DFT results

a learned potential, Reuss's bound at 300 K, on a structure that the potential relaxed and DFT didn't run on Hf₂TiTaAl₃ [P6mm] finished: Reuss bulk modulus at 300 K from a machine-learning interatomic potential = 129.4 GPa
a learned potential, Reuss's bound at 300 K, on a structure that the potential relaxed and DFT didn't run on Sc₆Fe₁₅Ga₈ [Fm3̄m] finished: Reuss bulk modulus at 300 K from a machine-learning interatomic potential = 97.3 GPa
a learned potential, Reuss's bound at 300 K, on a structure that the potential relaxed and DFT didn't run on Sc₂ZrS₅ [C2/m] finished: Reuss bulk modulus at 300 K from a machine-learning interatomic potential = 45.5 GPa
a learned potential, Reuss's bound at 300 K, on a structure that the potential relaxed and DFT didn't run on HfB₂O₅ [P2₁/c] finished: Reuss bulk modulus at 300 K from a machine-learning interatomic potential = 238.7 GPa [measured: bulk modulus = 223 GPa (single crystal, synchrotron single-crystal X-ray diffraction in a diamond anvil cell)]
a learned potential, Reuss's bound at 300 K, on a structure that the potential relaxed and DFT didn't run on Sc₂InS₄ [C2/m] finished: Reuss bulk modulus at 300 K from a machine-learning interatomic potential = 35.1 GPa
a learned potential, Reuss's bound at 300 K, on a structure that the potential relaxed and DFT didn't run on SmBi₃Cr₄O₁₂ [Pm] finished: Reuss bulk modulus at 300 K from a machine-learning interatomic potential = 187.4 GPa
a learned potential, Reuss's bound at 300 K, on a structure that the potential relaxed and DFT didn't run on Sr2AuBi [Fm-3m] finished: Reuss bulk modulus at 300 K from a machine-learning interatomic potential = 38.8 GPa
a learned potential, Reuss's bound at 300 K, on a structure that the potential relaxed and DFT didn't run on CaBeSiO₄ [I4̄] finished: Reuss bulk modulus at 300 K from a machine-learning interatomic potential = 93.7 GPa
a learned potential, Reuss's bound at 300 K, on a structure that the potential relaxed and DFT didn't run on Ca9Sn3Si4O16I8 [P1] finished: Reuss bulk modulus at 300 K from a machine-learning interatomic potential = 30.7 GPa
a learned potential, Reuss's bound at 300 K, on a structure that the potential relaxed and DFT didn't run on Mg3WO6 [Pc] finished: Reuss bulk modulus at 300 K from a machine-learning interatomic potential = 152.0 GPa
a learned potential, Reuss's bound at 300 K, on a structure that the potential relaxed and DFT didn't run on Sr₆Mg₂₃Bi [Fm3̄m] finished: Reuss bulk modulus at 300 K from a machine-learning interatomic potential = 27.7 GPa
a learned potential, Reuss's bound at 300 K, on a structure that the potential relaxed and DFT didn't run on PON (phosphorus oxynitride) [I4̄3m] finished: Reuss bulk modulus at 300 K from a machine-learning interatomic potential = 13.9 GPa [measured: PON (cristobalite-type, I-42d): bulk modulus = 83 GPa (298 K, nonhydrostatic compression, Birch-Murnaghan fit spanning a subtle transition at 12-20 GPa, synchrotron X-ray diffraction)]
a learned potential, Reuss's bound at 300 K, on a structure that the potential relaxed and DFT didn't run on La₃Ag₃Sb₄ [I4̄3d] finished: Reuss bulk modulus at 300 K from a machine-learning interatomic potential = 73.4 GPa
a learned potential, Reuss's bound at 300 K, on a structure that the potential relaxed and DFT didn't run on Sr₆Mg₂₃Pb [Fm3̄m] finished: Reuss bulk modulus at 300 K from a machine-learning interatomic potential = 27.4 GPa
a learned potential, Reuss's bound at 300 K, on a structure that the potential relaxed and DFT didn't run on Mg₂Be₈Se₇S₃ [P4̄m2] finished: Reuss bulk modulus at 300 K from a machine-learning interatomic potential = 78.6 GPa
a learned potential, Reuss's bound at 300 K, on a structure that the potential relaxed and DFT didn't run on ScGa3S6 [P-31c] finished: Reuss bulk modulus at 300 K from a machine-learning interatomic potential = 14.8 GPa